Calculated properties

We ran r2SCAN on NbTl₂F₄ (Fmmm) and found that its electronic DOS in a window of about ±0.4 eV centered on the Fermi energy is 0.567 states/eV per atom. When SrBiAsS₆ (P312) is calculated with PBEsol, the electronic DOS in a window of about ±0.4 eV centered on the Fermi energy is 0.555 states/eV per atom. When CrPt₃ (I4/mmm) is calculated with r2SCAN, the electronic DOS in a window of about ±0.4 eV centered on the Fermi energy is 0.989 states/eV per atom and the maximum site-projected spin moment is 3.138 μ_B. Experiment gives CrPt3 (Pm-3m) an ordered moment of 2.88 μB (for Cr, polarized neutron diffraction). We ran TASK on a phosphorus-on-selenium substitution (site 6 of 6) in TiSnTaSe₆ (P3m1) (1 in every 24 substituted) and found that its electronic DOS in a window of about ±0.4 eV centered on the Fermi energy is 0.286 states/eV per atom. We ran HSE06 on a gold-on-platinum substitution (site 1 of 3) in Na₃Pt₁₀Si₅ (R32) (1 in every 20 substituted) and found that its electronic DOS in a window of about ±0.4 eV centered on the Fermi energy is 0.230 states/eV per atom. When a neutral missing rhodium atom in Rh₃Sn₇ (Im3̄m) (40-atom supercell) is calculated with PBEsol, the electronic DOS in a window of about ±0.4 eV centered on the Fermi energy is 0.434 states/eV per atom. We ran rev-vdW-DF2 on VWGeSi₃ (Amm2) and found that its electronic DOS in a window of about ±0.4 eV centered on the Fermi energy is 0.330 states/eV per atom. We ran PBEsol on NbWCrMn (F-43m) and found that its electronic DOS in a window of about ±0.4 eV centered on the Fermi energy is 0.600 states/eV per atom. We ran r2SCAN on an aluminum-on-germanium substitution (3-fold site) in LaPtGe₂ (P2₁/m) (1 in every 16 substituted) and found that its electronic DOS in a window of about ±0.4 eV centered on the Fermi energy is 0.380 states/eV per atom. We ran PBEsol on Ba substituting for Sr in Sr2Zn7Al (C222) (1 in 6) and found that its electronic DOS in a window of about ±0.4 eV centered on the Fermi energy is 0.487 states/eV per atom. We ran r2SCAN on HfAu₂ (I4/mmm) and found that its electronic DOS in a window of about ±0.4 eV centered on the Fermi energy is 0.454 states/eV per atom. We ran r²SCAN+D3(BJ)-ATM on a neutral missing zirconium atom (site 2 of 3) in Zr₈NO₃ (C2/m) (36-atom supercell) and found that its electronic DOS in a window of about ±0.4 eV centered on the Fermi energy is 0.496 states/eV per atom. We ran HSE06 on Mg₂Y₃Al (P3̄m1) and found that its electronic DOS in a window of about ±0.4 eV centered on the Fermi energy is 0.670 states/eV per atom. When a magnesium-on-silicon substitution (next to 6 Si) in ordered Ge₀.₁₂₅Si₀.₈₇₅ (R3̄m) (1 in every 28 substituted) is calculated with PBEsol, the electronic DOS in a window of about ±0.4 eV centered on the Fermi energy is 0.493 states/eV per atom. When Hg2CuTi-type CrFe₂Ga is calculated with PBEsol (remark: doubtful), the electronic DOS in a window of about ±0.4 eV centered on the Fermi energy is 0.846 states/eV per atom, the degree of spin polarisation around EF is -19.32 % and the maximum site-projected spin moment is 2.317 μ_B. We ran r2SCAN on a neutral zinc-on-aluminum antisite (next to 4 Ag, 3 Al and 5 Zn) in Ag₃Zn₄Al₄ (P1̄) (33-atom supercell) and found that its electronic DOS in a window of about ±0.4 eV centered on the Fermi energy is 0.292 states/eV per atom.